- ScFe3 (#166), neutral V_Fe (site 3 of 3), 36 atoms per supercell: DFT-r2SCAN density of electronic states g(E) within roughly 0.4 eV on either side of the Fermi level 0.733 states/eV per atom, near-EF spin polarization -53.77 %, total magnetization of the cell 55.1 μ_B, highest spin moment of any atom 2.781 μ_B
- Ca2Pt4ZnSi3 (#115), neutral V_Pt (site 2 of 3), 40 atoms per supercell: WC density of electronic states g(E) within roughly 0.4 eV on either side of the Fermi level 0.483 states/eV per atom
- V3As2 (#83), Ga_As (8-fold site), 1 out of 16: DFT-r2SCAN (remark: doubtful) density of electronic states g(E) within roughly 0.4 eV on either side of the Fermi level 0.549 states/eV per atom, near-EF spin polarization 13.49 %, total magnetization of the cell 7.84 μ_B, highest spin moment of any atom 1.940 μ_B
- ScAgZn4 (#186): DFT-HSE06 density of electronic states g(E) within roughly 0.4 eV on either side of the Fermi level 0.406 states/eV per atom
- Ti11Sb5 (C2), neutral B interstitial, 32-atom cell: GAM density of electronic states g(E) within roughly 0.4 eV on either side of the Fermi level 0.980 states/eV per atom
- HfZrGe2 (Pmc21), Pb substituting for Ge (next to 2 Ge, 4 Hf and 3 Zr), 1 in 16: DFT-PBEsol density of electronic states g(E) within roughly 0.4 eV on either side of the Fermi level 0.309 states/eV per atom
- Rh5GaS8 (#22): HSEsol density of electronic states g(E) within roughly 0.4 eV on either side of the Fermi level 0.301 states/eV per atom
- MgAgZn2 (I-4m2), neutral Ag-on-Mg antisite, 32-atom cell: DFT-r2SCAN density of electronic states g(E) within roughly 0.4 eV on either side of the Fermi level 0.226 states/eV per atom
- Sr2LaMn2O7 (#107): WC density of electronic states g(E) within roughly 0.4 eV on either side of the Fermi level 0.119 states/eV per atom, near-EF spin polarization 62.38 %, highest spin moment of any atom 3.061 μ_B [experimental value: Sr2LaMn2O7 (bilayer Ruddlesden-Popper, tetragonal, type-A AFM, I4/mmm): ordered moment = 2.63 μB (for Mn, 20 K, single crystal neutron diffraction)]
- Ba5RhAu2 (#55), neutral V_Ba (next to 2 Rh), 32 atoms per supercell: HSE12 density of electronic states g(E) within roughly 0.4 eV on either side of the Fermi level 0.513 states/eV per atom
- Nb3Mo13 (#38), Mn_Mo (site 6 of 7), 1 out of 26: r2SCAN+rVV10 density of electronic states g(E) within roughly 0.4 eV on either side of the Fermi level 0.546 states/eV per atom
- Y2NiN2 (#139), Co_Ni, 1 out of 5: DFT-HSE06 density of electronic states g(E) within roughly 0.4 eV on either side of the Fermi level 0.148 states/eV per atom, near-EF spin polarization -27.84 %, total magnetization of the cell 1.461 μ_B, highest spin moment of any atom 1.844 μ_B
- Nb3CrAl2C2 (#156), Zn_Al (15-fold site), 1 out of 8: DFT-r2SCAN density of electronic states g(E) within roughly 0.4 eV on either side of the Fermi level 0.435 states/eV per atom
- Sr2Rh4AgSb3 (#115), Au_Rh (site 1 of 3), 1 out of 16: DFT-r2SCAN density of electronic states g(E) within roughly 0.4 eV on either side of the Fermi level 0.633 states/eV per atom
- 1T-TiSe2 (P-3m1), Sn substituting for Se, 1 in 18: rev-vdW-DF2 density of electronic states g(E) within roughly 0.4 eV on either side of the Fermi level 0.528 states/eV per atom
- La7Ir3 (#186), neutral Ir_La (site 3 of 3), 40 atoms per supercell: DFT-PBEsol density of electronic states g(E) within roughly 0.4 eV on either side of the Fermi level 0.993 states/eV per atom
- EuCd11 (#141), neutral Cd_i, 24 atoms per supercell: DFT-r2SCAN density of electronic states g(E) within roughly 0.4 eV on either side of the Fermi level 0.500 states/eV per atom, near-EF spin polarization 45.32 %, total magnetization of the cell 14.18 μ_B, highest spin moment of any atom 6.552 μ_B
- Fe4Pt3Ni (#12), Co_Pt (next to 8 Fe, 2 Ni and 2 Pt), with 16.7% cobalt: optPBE-vdW density of electronic states g(E) within roughly 0.4 eV on either side of the Fermi level 0.921 states/eV per atom, near-EF spin polarization -24.00 %, total magnetization of the cell 25.87 μ_B, highest spin moment of any atom 2.754 μ_B
- Pt2Pd3 (I4/mmm), neutral Pd vacancy (next to 4 Pd and 8 Pt), 25-atom cell: OFR2 density of electronic states g(E) within roughly 0.4 eV on either side of the Fermi level 1.563 states/eV per atom
- LaCuO3 (R-3c), As substituting for Cu, 1 in 8: DFT-PBEsol density of electronic states g(E) within roughly 0.4 eV on either side of the Fermi level 0.280 states/eV per atom
- Ta4NbW5 (P4/mmm), Sn substituting for Nb, 1 in 4: MGGAC density of electronic states g(E) within roughly 0.4 eV on either side of the Fermi level 0.732 states/eV per atom
- TaW3Se5Te3 (#6): BEEF-vdW density of electronic states g(E) within roughly 0.4 eV on either side of the Fermi level 0.316 states/eV per atom
- CsCl-type PdCu, Rh_Pd, 1 out of 16: DFT-HSE06 (remark: doubtful: the average over energy may be far from the value at the Fermi level itself, and can even change the other way) density of electronic states g(E) within roughly 0.4 eV on either side of the Fermi level 0.638 states/eV per atom
- Sr2FeAlO6 (#123), Ge_Al, 1 out of 4: DFT-PBEsol (remark: doubtful) density of electronic states g(E) within roughly 0.4 eV on either side of the Fermi level 0.265 states/eV per atom, near-EF spin polarization -6.76 %, total magnetization of the cell 13.31 μ_B